Calculations on galena (PbS) [Fm-3m] with GGA-PBEsol yield a theoretical band gap of 0.20 eV. Experiment gives it a band gap of 0.42 eV (NaCl type).

With mBJ, we obtain for MgCd2Zn3O6 [No. 8] ((100) plane strained biaxially by +1.2%) a mean electron effective mass of 0.34 electron masses.

Calculations on PdFe [No. 164] with GGA-PBE yield a net magnetic moment of 1.57 μB per atom. Experiment gives Fe0.5Pd0.5 (alloy, Fm-3m) a saturation moment per atom of 1.586 μB.

Calculations on ZrTaCN [P4/mmm] (+1.6% uniaxial strain along [001]) with TPSS yield a density of states within about 0.2 eV of the Fermi level of 0.340 states/eV per atom and a mean Fermi velocity of 8.432 10⁵ m/s.

With PBE0@PBE, we obtain for tin carbide [No. 186] a theoretical band gap of 2.30 eV.

With HSE, we obtain for InGa2P2As [No. 156] (external pressure of 4 GPa) a theoretical band gap of 1.35 eV.

With GGA-PBEsol, we obtain for PdAs2 [Pa-3] a density of states within about 0.4 eV of the Fermi level of 0.282 states/eV per atom.

With GGA-PBEsol, we obtain for ScInY2O6 [No. 146] a mean electron effective mass of 0.47 electron masses.

Calculations on MgNi3O4 [R-3m] with GGA-PBEsol yield a bulk modulus of 208 GPa.

With DFT-LDA, we obtain for MoPtSe4 [No. 10] a density of states within about 0.2 eV of the Fermi level of 0.642 states/eV per atom.

With GGA-PBEsol, we obtain for Ca6TiO8 [No. 225] a density of 3.351 g/cm³, a mean distance to the nearest neighbour of 2.186 Å, a lattice constant a of 9.380 Å and a mean distance from the Ti site to its 6 nearest neighbours of 2.004 Å.

Calculations on Ca3AsBr3 [No. 221] with PET-MAD-S 1.6 (machine-learned potential) yield a formation energy of -2.13 eV per atom.

Calculations on cubic cobalt monogermanide with r²SCAN (remark: without LO-TO splitting) yield a highest zone-center phonon frequency of 301 cm⁻¹.

With GGA-PBEsol, we obtain for PtIr3SiGe3 [No. 6] a density of states within about 0.2 eV of the Fermi level of 0.331 states/eV per atom.

Calculations on cubic rubidium selenide ((110) plane strained biaxially by +0.8%) with r2SCAN+D3(BJ)-ATM yield a theoretical band gap of 2.21 eV.

Calculations on bismuth [No. 129] with DFT-LDA (remark: doubtful) yield a volume of 32.8 Å³ per atom. In experiments on Bi (R-3m), the volume is 34.99 Å³/atom (4 K, diffraction).